DFT results

| Crystal | Symmetry | Method | Volume [Å³/atom] | experimental value |
|---|---|---|---|---|
| hafnium germanide HfGe$_2$ | P6$_2$22 | r²SCAN+rVV10 | 17.4 | HfGe2 (Cmcm): volume = 18.03 Å³/atom (diffraction) |
| barium gallium oxide BaGa$_4$O$_7$ | C2/c | DFT (r2SCAN) | 15.0 | - |
| Zr$_4$Be$_2$Si$_2$C$_7$ | P-3m1 | DFT (r2SCAN) | 11.3 | - |
| Rb-Au compound RbAu | P6$_3$/mmc | DFT (r2SCAN) | 52.7 | RbAu (Pm-3m): volume = 34.64 Å³/atom (diffraction) |
| titanium phosphide Ti$_3$P$_4$ | R-3m | DFT (r2SCAN) | 16.7 | - |
| titanium vanadium molybdenum oxide TiV$_2$MoO$_{10}$ | P4/n | r²SCAN+rVV10 | 12.4 | - |
| calcium cerium hafnium nitride Ca$_2$Ce$_4$HfN$_8$ | I4/mmm | DFT (r2SCAN) | 15.8 | - |
| Cd3ZnTe2Se2 | Pmn21 | r²SCAN+rVV10 | 29.7 | - |
| niobium gallium arsenide Nb$_5$GaAs$_2$ | I4/mcm | DFT (r2SCAN) | 16.6 | - |
| Yb-Ni-In compound YbNi$_4$In | F-43m | DFT (r2SCAN) | 14.0 | - |
| Ag$_2$ZnGeTe$_4$ | I-4 | HSE06+D3 | 29.1 | - |
| Cd$_4$Se$_3$S | Pmn2$_1$ | DFT (r2SCAN) | 27.9 | - |
| orthorhombic gadolinium orthoferrite (GdFeO₃) | Pnma | DFT (r2SCAN) | 11.5 | volume = 11.50 Å³/atom (diffraction) |
| PbSe | Cmcm | rev-vdW-DF2 | 28.8 | PbSe (Fm-3m): volume = 28.67 Å³/atom (298 K, diffraction) |
| Sr2Cu2Ga | Immm | DFT (r2SCAN) | 24.2 | - |
| Ba$_3$Sr$_2$BiCuTi$_5$O$_{18}$ | P3m1 | DFT (r2SCAN) | 12.6 | - |
| hafnium molybdenum oxide Hf$_5$Mo$_3$O$_{19}$ | P-1 | DFT (r2SCAN) | 12.0 | - |
| Ti2TaAu2C2 | R-3m | DFT (r2SCAN) | 13.7 | - |
| KScIr5Ge2 | P4/mmm | DFT (r2SCAN) | 18.7 | - |
| potassium tantalum telluride K$_3$TaTe$_4$ | Cmc2$_1$ | r²SCAN+rVV10 | 38.3 | - |
| thallium titanium oxide Tl$_4$TiO$_4$ | I-4 | r²SCAN+rVV10 | 19.8 | - |
| actinium germanide AcGe$_3$ | I4/mmm | DFT (r2SCAN) | 23.4 | - |
| Lu$_2$TeS$_2$ | R-3m | rev-vdW-DF2 | 26.9 | - |
| Y6Ge4SiTe | P21/m | DFT (r2SCAN) | 24.3 | - |